Simulation summary

We ran GGA-PBEsol on the (11-20) face of WP (P-6m2, hexagonal) (9.6 Å thick film) and found that its E<sub>vac</sub> − E<sub>F</sub> is 4.79 eV.
We ran GGA-PBE on the (11-20) face of CrNbC<sub>2</sub> (P-6m2, hexagonal) (5.8 Å thick film) (remark: doubtful) and found that its E<sub>vac</sub> − E<sub>F</sub> is 3.81 eV.
We ran GGA-PBE on the (010) surface of TiSi (Cmmm) (4.1 Å film) and found that its E<sub>vac</sub> − E<sub>F</sub> is 3.62 eV.
We ran GGA-PBE on the (11-20) face of ZrWN<sub>2</sub> (P-6m2, hexagonal) (5.5 Å thick film) and found that its E<sub>vac</sub> − E<sub>F</sub> is 3.18 eV.
When the (11-20) face of HfNbC<sub>2</sub> (P-6m2, hexagonal) (4.8 Å thick film) is calculated with GGA-PBE, the E<sub>vac</sub> − E<sub>F</sub> is 3.73 eV.
We ran r2SCAN+rVV10 on a 2D sheet of Zr<sub>3</sub>TaSe<sub>8</sub> (P2/m, monoclinic) (2-layer) and found that its E<sub>vac</sub> − E<sub>F</sub> is 5.17 eV.
When the (100) face of IrCoSi<sub>2</sub> (P2<sub>1</sub>, monoclinic) (9.1 Å thick film) is calculated with MS2, the E<sub>vac</sub> − E<sub>F</sub> is 4.82 eV.
We ran r2SCAN meta-GGA on the (0001) face of β-MoSi<sub>2</sub> (4.4 Å thick film) and found that its E<sub>vac</sub> − E<sub>F</sub> is 4.21 eV. Experiment gives MoSi2 (I4/mmm) a work function of 4.73 eV.
We ran DFT-LDA on the (11-20) face of TiAlN<sub>2</sub> (P3m1, trigonal) (7.9 Å thick film) and found that its E<sub>vac</sub> − E<sub>F</sub> is 3.42 eV.
When Sb substituting for S in a sheet of TiSSe (1 in 12) is calculated with GGA-PBE (remark: doubtful), the E<sub>vac</sub> − E<sub>F</sub> is 5.33 eV.
We ran GGA-PBEsol on the (11-20) face of LiOsO<sub>3</sub> (R-3c, rhombohedral) (10.2 Å thick film) and found that its E<sub>vac</sub> − E<sub>F</sub> is 5.24 eV.
We ran GGA-PBE on the (100) face of TaMo (Cmmm, orthorhombic) (8.1 Å thick film) and found that its E<sub>vac</sub> − E<sub>F</sub> is 3.87 eV.
When a film, in (11-20) orientation, of AuAg (thickness ≈ 9 Å, indexed as {110} in the underlying cubic cell) is calculated with GGA-PBE, the E<sub>vac</sub> − E<sub>F</sub> is 4.56 eV.
We ran GGA-PBE on the (11-20) surface of CoFe (P-6m2) (4.8 Å film) and found that its E<sub>vac</sub> − E<sub>F</sub> is 3.40 eV.
When the (100) face of Fe<sub>3</sub>Co<sub>2</sub>Ni (Cmmm, orthorhombic) (7.8 Å thick film) is calculated with GGA-PBE, the E<sub>vac</sub> − E<sub>F</sub> is 4.73 eV.
When the (111) face of Cu3Au-type MnPt<sub>3</sub> (4.5 Å thick film) is calculated with GGA-PBEsol, the E<sub>vac</sub> − E<sub>F</sub> is 5.28 eV.
We ran optB88-vdW on a 2D sheet of HfZr<sub>2</sub>TaS<sub>8</sub> (P2, monoclinic) (1-layer) and found that its E<sub>vac</sub> − E<sub>F</sub> is 5.60 eV.
We ran GGA-PBEsol on the (100) face of PdAu<sub>3</sub> (I4/mmm, tetragonal) (6.1 Å thick film) and found that its E<sub>vac</sub> − E<sub>F</sub> is 5.28 eV.
We ran r2SCAN meta-GGA on the (11-20) face of CaMn<sub>2</sub>PAs (P3m1, trigonal) (3.7 Å thick film) and found that its E<sub>vac</sub> − E<sub>F</sub> is 3.51 eV.
We ran GGA-PBE on a sheet of HfTaS2Te2 (P2/m) (2 layers) and found that its E<sub>vac</sub> − E<sub>F</sub> is 4.66 eV.
We ran GGA-PBE on the (11-20) surface of TiMoN2 (P-6m2) (5.7 Å film) and found that its E<sub>vac</sub> − E<sub>F</sub> is 3.93 eV.
When the (001) face of MnP-type NiSi (Pnma, orthorhombic) (14.0 Å thick film) is calculated with WC, the E<sub>vac</sub> − E<sub>F</sub> is 4.35 eV. As measured, NiSi (Pnma) has a work function of 4.82 eV.
We ran GGA-PBE on the (001) surface of CrB-type VB (Cmcm) (5.9 Å film) and found that its E<sub>vac</sub> − E<sub>F</sub> is 3.98 eV.
We ran rev-vdW-DF2 on a 2D sheet of 1T-TaS<sub>2</sub> (P-3m1, trigonal) (2-layer) and found that its E<sub>vac</sub> − E<sub>F</sub> is 5.31 eV. Experiment gives TaS2 (P-3m1) a work function of 5.2 eV.
When the (100) face of AgCu<sub>2</sub>Sn (Ama2, orthorhombic) (4.4 Å thick film) is calculated with PBEsol+D3(BJ), the E<sub>vac</sub> − E<sub>F</sub> is 4.44 eV.
When the (100) face of ZrTiSi<sub>2</sub> (Pmn2<sub>1</sub>, orthorhombic) (7.5 Å thick film) is calculated with GGA-PBE, the E<sub>vac</sub> − E<sub>F</sub> is 3.72 eV.
When the (100) face of TaSiAs (P4/nmm, tetragonal) (5.2 Å thick film) is calculated with DFT-LDA, the E<sub>vac</sub> − E<sub>F</sub> is 4.87 eV.
When the (10-10) face of CrMoN<sub>2</sub> (P6<sub>3</sub>/mmc, hexagonal) (7.2 Å thick film) is calculated with GGA-PBE (remark: doubtful), the E<sub>vac</sub> − E<sub>F</sub> is 4.71 eV.
When the (100) surface of WMo (Cmmm) (7.9 Å film) is calculated with GGA-PBEsol, the E<sub>vac</sub> − E<sub>F</sub> is 4.16 eV.
When the (100) face of C54 TiGe<sub>2</sub> (7.6 Å thick film) is calculated with GGA-PBE, the E<sub>vac</sub> − E<sub>F</sub> is 4.15 eV.
We ran GGA-PBEsol on the (010) face of TaNbAsP (Imm2, orthorhombic) (6.8 Å thick film) and found that its E<sub>vac</sub> − E<sub>F</sub> is 4.71 eV.
We ran RPBE on the (110) surface of Ti2TaAl3 (Pmmm) (6.9 Å film) and found that its E<sub>vac</sub> − E<sub>F</sub> is 4.08 eV.